Formula & Space group & measured & Method & Result \\
\hline
FePd4 & I4/m & - & r²SCAN & mean Bader effective charge QB of Fe 0.84 e; mean Bader effective charge QB of Pd -0.21 e \\
Sc2WO6 & P321 & - & r²SCAN & scandium 3d occupation number per atom 1.1; occupied Sc 3d band center relative to the valence band maximum -2.59 eV; tungsten 5d occupation number per atom 3.0; occupied W 5d band center relative to the valence band maximum -4.19 eV; oxygen 2p occupation number per atom 4.9; occupied O 2p band center relative to the valence band maximum -2.08 eV \\
Ca2LaSbO6 & Pc & - & HSE & calculated band gap 5.74 eV \\
Rb2ZnSnSe4 & I-42m & - & r2SCAN+rVV10 & minimum Zn–Se interatomic distance 2.52 Å; minimum Sn–Se interatomic distance 2.55 Å; first-neighbor distance r(Rb–Rb) 3.37 Å \\
GaTeS3 & P2_1/c & - & r2SCAN+rVV10 & effective mass of electrons in the [101] direction 0.072 m0; me*[010] 6.1 m0; effective mass of electrons in the [10−1] direction 8.4 m0 \\
CrPO4·H2O & C2/c & - & r2SCAN+U & cell volume per atom 9.2 A^3/atom \\
Na4P2Se6 & Cmce & - & r2SCAN+rVV10 & electron effective mass for density of states calculations 0.67 m0; conduction band effective density of states Nc at 300 K 1.4e+19 per cm³; ΔE to next CB 0.04 eV; effective hole mass 2.2 m0; valence-band density-of-states effective mass 3.1 m0; effective density of states at the valence band edge at 300 K 1.4e+20 per cm³ \\
Hf5FeZn4 & P4/mmm & - & r²SCAN & Fe magnetic moment 1.63 Bohr magnetons \\
Sc5In3 & Cmmm & - & r²SCAN & largest local spin moment inside an integration sphere 0.75 Bohr magnetons \\
BiFeOTe2 & P1 & - & r²SCAN & log-log slope of magnetic moment versus volume 0.26; bulk modulus B 24.9 GPa \\
BaCr4S7 & P2_1/c & - & r²SCAN & cell volume per atom 19.2 A^3/atom \\
Rb2EuMgSb2 & P-4m2 & - & r2SCAN+rVV10 shifted to the HSE06 gap & calculated onset energy in excess of the band gap Eg 0.21 eV; photon energy at which the direct absorption coefficient reaches 10 μm⁻¹ 2.22 eV; α_dir(589 nm) 7.6 per μm; ideal solar cell efficiency η (thickness L = 0.5 μm, direct absorption) 25.8 % \\
NaLiMoCl6 & P-31c & - & r2SCAN+U & electron effective mass for density of states calculations 1.2 m0; conduction band effective density of states Nc at 300 K 3.5e+19 per cm³; CB1–CB2 separation within the CBM spin channel 0.05 eV; separation between the spin-up and spin-down conduction band minima 1.32 eV; effective hole mass 2.8 m0; valence-band density-of-states effective mass 3.1 m0 \\
Hf3CoPd2Zn3 & P-62m & - & r²SCAN & ε2^inter(0.5 eV) 61; ε2^inter(0.75 eV) 37; ε2^inter(1 eV) 29; ε2^inter(1.25 eV) 27; ε2^inter(1.5 eV) 30; ε2^inter(2 eV) 17 \\
InCmSe2 & R-3m & - & r2SCAN+rVV10 & largest local spin moment inside an integration sphere 6.75 Bohr magnetons \\
Ba2AgGa & P2_1/m & - & r²SCAN & barium 5p occupation number per atom 6.0; occupied Ba 5p band centre relative to EF -14.34 eV; silver 4d occupation number per atom 9.8; occupied Ag 4d band centre relative to EF -5.02 eV; gallium 4s occupation number per atom 1.6; occupied Ga 4s band centre relative to EF -5.78 eV \\
C20H10Cl2N2O2 (dichloroquinacridone) & P-1 & volume = 10.18 Å³/atom (93 K, diffraction) & r2SCAN+rVV10 & cell volume per atom 9.8 A^3/atom \\
SnO2 & Pnma & SnO2 (P42/mnm): electron mass = 0.234 m_e (along c, submillimetre cyclotron resonance); SnO2 (rutile, P42/mnm): electron mass = 0.299 m_e (single crystal, 7e+15 carriers per cm³, in the basal plane) & r²SCAN & me*[010] 0.25 m0; conduction-band effective mass along a 0.30 m0; electron effective mass along [001] 0.31 m0 \\
Sr2Au3Zn4In & P-4m2 & - & r²SCAN & incompressibility 68 GPa \\
YRh2Sn & I4/mmm & - & r²SCAN & elastic modulus c11 209 GPa; elastic modulus c12 117 GPa; elastic modulus c13 123 GPa; elastic modulus c33 195 GPa; elastic modulus c44 66.9 GPa; elastic modulus c66 92.8 GPa \\
Ca2RhPd & P4/mmm & - & r²SCAN & E_form -0.47 eV atom⁻¹ \\
LaSc2Au4Al & R-3m & - & r²SCAN & gold 5d occupation number per atom 9.6; occupied Au 5d band centre relative to EF -5.31 eV; aluminum 3p occupation number per atom 2.7; occupied Al 3p band centre relative to EF -3.60 eV \\
Fr2HF & I4_1/amd & - & r2SCAN+rVV10 shifted to the HSE06 gap & refractive index for 589 nm light polarised normal to the c axis 1.78; refractive index along the c axis at 589 nm 1.74 \\
Pu3Br3Cl4 & I-43d & - & r2SCAN+U & mean Bader effective charge QB of Pu 1.75 e; mean Bader effective charge QB of Br -0.72 e; mean Bader effective charge QB of Cl -0.77 e \\